First-principles data

monoclinic As4 Ba1 Mg2 Sr3 (Cm, No. 8), under uniaxial strain of -0.75% in the [001] direction by r2SCAN meta-GGA → lattice constant a 16.76 Å, lattice constant b 4.474 Å, lattice constant c 7.951 Å, density 4.169 g/cm³, mean distance to the nearest neighbour 2.867 Å, shortest distance from Ba to its first shell of neighbours 3.156 Å
trigonal Al2 O9 Sr3 Ti1 (P-3m1, No. 164), (0001) biaxial strain, ε = +1% by r2SCAN meta-GGA → calculated band gap 0.00 eV
rhombohedral Ba3 O6 Se1 (R-3, No. 148) by DFT-LDA (remark: doubtful) → hole mass (harmonic mean over directions) 2.627 m_e
double perovskite Cs2NaInCl6 by HSE06 hybrid DFT → calculated band gap 4.54 eV; vs lab value: optical gap 4.9 eV (powder, UV-vis absorption)
orthorhombic Br1 F1 O1 Pb2 (Cmme, No. 67) by HSE06 hybrid DFT → calculated band gap 3.30 eV
hexagonal Au1 Ba2 P2 Pd1 (P-6m2, No. 187) by MS-PBEl → volume 25.2 Å³ per atom
monoclinic Nb1 S2 Se2 W1 (Cm, No. 8) by OFR2 → density of states within about 0.4 eV of the Fermi level 0.399 states/eV per atom
orthorhombic Ag1 Co1 Cu1 Ni1 (Pmm2, No. 25) by DFT (PBEsol) (remark: without LO-TO splitting) → highest zone-center phonon 270 cm⁻¹
rhombohedral Hg1 Mg1 S2 (R-3m, No. 166), 6 GPa by DFT (PBEsol) → volume 21.2 Å³ per atom
TaSiC2 (P63mc) by SevenNet-l3i5 (machine-learned potential) (remark: without LO-TO splitting) → highest zone-center phonon 752 cm⁻¹
rhombohedral Ag1 Br6 Cu1 (R-3, No. 148) by DFT (PBEsol) → lowest optical phonon at the zone centre (negative if imaginary) 33.82 cm⁻¹
tetragonal Ni2 Pd1 W1 (I-4m2, No. 119) by r2SCAN meta-GGA → formation energy 0.01 eV per atom
tetragonal Al1 Ni2 Pd1 (P4/mmm, No. 123), under uniaxial strain of -1.5% in the [001] direction by EAM (force field) → lowest optical phonon at the zone centre (negative if imaginary) 122.0 cm⁻¹
NiSi (Pmmn), +1.5% shear strain between [010] and [100] by PET-MAD-S 1.6 (machine-learned potential) → lowest optical phonon at the zone centre (negative if imaginary) 178.0 cm⁻¹
trigonal BaSi2 (P-3m1), -2.25% biaxial strain in the (11-20) plane, other dimensions held by DFT (PBEsol) (remark: doubtful) → resistivity times mean free path, ρλ (mean over directions) 18.84 10⁻¹⁶ Ω m²
tetragonal Ag1 Ba2 (I4/mcm, No. 140), keeping the Ca2Ag lattice by PET-OMat-S (machine-learned potential) → lowest optical phonon at the zone centre (negative if imaginary) -45.70 cm⁻¹
monoclinic Co1 Ni1 Zr2 (P21/m, No. 11), (001) in-plane biaxial strain of +1%, no out-of-plane cell relaxation by optB88-vdW → density of states within about 0.2 eV of the Fermi level 0.861 states/eV per atom
Ti2N2O (I4/mmm) by PBEsol+U → calculated smallest direct gap 1.587 eV
WMoIrPt (Pmmm) by PBEsol+DMFT → calculated band gap 0.00 eV
monoclinic C1 N2 V1 W2 (C2, No. 5), 10 GPa by vdW-DF-C09 → density of states within about 0.2 eV of the Fermi level 0.336 states/eV per atom
orthorhombic Pb3 Rh5 (Cmmm, No. 65) by DFT (PBEsol) → lowest optical phonon at the zone centre (negative if imaginary) 66.07 cm⁻¹
tetragonal Ag2 Be1 Ge1 Se4 (I-42m, No. 121) by r2SCAN meta-GGA → calculated band gap 0.27 eV
rhombohedral Ge3 Si11 (R3m, No. 160) by GFN1-xTB (tight binding) → calculated smallest direct gap 1.052 eV
monoclinic Mg1 Se4 Te1 Zn4 (Cm, No. 8) by r2SCAN meta-GGA → electron effective mass 0.14 electron masses